When NaNbO3 (R3m) is calculated with SevenNet-0 (machine-learned potential), the mean atomic volume is 13 A^3/atom. Experiment gives NaNbO3 (Pbcm) a volume of 11.92 Å³/atom (diffraction).
We ran AM05 on Zr3SnO8 (Pm-3m) and found that its mean atomic volume is 11 A^3/atom.
We ran DFT-PBEsol on ordered BaZr0.5Ti0.5O3 (P4mm, No. 99) (started as P4mm) and found that its mean atomic volume is 14 A^3/atom.
We ran DFT-r2SCAN on S (P3121) and found that its mean atomic volume is 27 A^3/atom. Measurements on S (Fddd) find a volume of 25.78 Å³/atom (diffraction).
We ran DFT-PBEsol on Pb4 Pt1 (P4/nbm, No. 125) (at 6 GPa) and found that its mean atomic volume is 24 A^3/atom. Experimentally, Pb4 Pt1 (P4/nbm) at ambient pressure has a volume of 26.55 Å³/atom (diffraction).
When ordered Mg0.5Cd0.5S0.5Se0.5 (P3m1, No. 156) is calculated with WC, the mean atomic volume is 25 A^3/atom.
We ran PET-OMat-S (machine-learned potential) on B1 In3 P4 (P-43m, No. 215) and found that its mean atomic volume is 22 A^3/atom.
We ran DFT-PBEsol on Ag1 Cu1 Ni1 (I4mm, No. 107) (at 3 GPa) and found that its mean atomic volume is 13 A^3/atom.
When Co1 H1 O2 (Pnnm, No. 58) is calculated with DFT-r2SCAN, the mean atomic volume is 7 A^3/atom. In experiments on Co1 H1 O2 (P63/mmc), the volume is 7.77 Å³/atom (diffraction).
We ran DFT-PBE on Co3 Ge1 Ru1 Si3 (R3, No. 146) (-0.8% uniaxial strain along [11-20]) and found that its mean atomic volume is 12 A^3/atom.
When Zn5Se4Te (I-4m2) (+1% biaxial strain in the (100) plane) is calculated with DFT-PBE, the mean atomic volume is 25 A^3/atom.
When C2 Hf1 N3 Nb4 (R3m, No. 160) is calculated with DFT-r2SCAN, the mean atomic volume is 11 A^3/atom.
We ran DFT-PBE on AlB2-type chromium diboride and found that its mean atomic volume is 8 A^3/atom. Experiment gives it a volume of 7.82 Å³/atom (diffraction).
When ordered ZnS0.5Se0.5 (Cm, No. 8) is calculated with vdW-DF-C09, the mean atomic volume is 21 A^3/atom.
When O6 Pb2 Ta1 Zr1 (P4/mmm, No. 123) is calculated with SevenNet-l3i5 (machine-learned potential), the mean atomic volume is 14 A^3/atom.
When Fe1 Ni3 (Pmmn, No. 59) (+1% biaxial strain in the (001) plane) is calculated with EAM (force field), the mean atomic volume is 11 A^3/atom. In experiments on unstrained Fe1 Ni3 (Pm-3m), the volume is 11.14 Å³/atom (diffraction).
We ran DFT-r2SCAN on AlB2-type niobium diboride (+2% uniaxial strain along [0001]) and found that its mean atomic volume is 9 A^3/atom.
When B2 N1 Sb1 (P3m1, No. 156) is calculated with DFT-r2SCAN, the mean atomic volume is 12 A^3/atom.
When molybdenum (Mo) (Im-3m, No. 229) is calculated with DFT-r2SCAN, the mean atomic volume is 16 A^3/atom. In experiments on Mo (Im-3m), the volume is 15.58 Å³/atom (diffraction).
When C2 Hf1 Si1 (P3m1, No. 156) is calculated with MACE-MPA-0 (machine-learned potential), the mean atomic volume is 13 A^3/atom.
We ran DFT-PBE on zinc tin nitride (ZnSnN2) (R3m, No. 160) and found that its mean atomic volume is 14 A^3/atom.
We ran SevenNet-0+D3(BJ) (machine-learned potential) on Cu7 In1 O4 (P2/m, No. 10) (+1.5% uniaxial strain along [001]) (remark: doubtful: it relaxed to a cell whose proportions differ from the given one's by over 8%) and found that its mean atomic volume is 13 A^3/atom.
When ordered Mg0.125Cd0.875O (P3m1, No. 156) is calculated with DFT-PBEsol, the mean atomic volume is 16 A^3/atom.
When Te5 Tl2 (I4/m, No. 87) is calculated with r2SCAN+rVV10, the mean atomic volume is 35 A^3/atom.
We ran PET-MAD-S 1.6 (machine-learned potential) on Co1 Ni3 Si4 (R3, No. 146) and found that its mean atomic volume is 11 A^3/atom.
When Cd1 Cu1 (Pm-3m, No. 221) is calculated with DFT-PBEsol, the mean atomic volume is 15 A^3/atom.
When In1 Li2 Pd1 (F-43m, No. 216) is calculated with PET-MAD-S 1.6 (machine-learned potential), the mean atomic volume is 16 A^3/atom.
We ran DFT-r2SCAN on Fe1 Na1 O6 Sn2 (C2/c, No. 15) (+0.8% biaxial strain in the (001) plane) (remark: not the ground state) and found that its mean atomic volume is 14 A^3/atom.
When R-diniobium pentoxide (+1% biaxial strain in the (001) plane) is calculated with DFT (LDA), the mean atomic volume is 14 A^3/atom. When unstrained Nb2O5 (C2/m) is measured, the volume is 14.64 Å³/atom (diffraction).
When NiCu2Al (R-3m) (+1.5% uniaxial strain along [0001]) is calculated with MACE-MPA-0 (machine-learned potential), the mean atomic volume is 13 A^3/atom.
We ran DFT-PBE on Cd3ZnSe4 (P3m1) and found that its mean atomic volume is 28 A^3/atom.
We ran DFT-PBEsol on Re5 Si6 Sr5 (Cm, No. 8) and found that its mean atomic volume is 24 A^3/atom.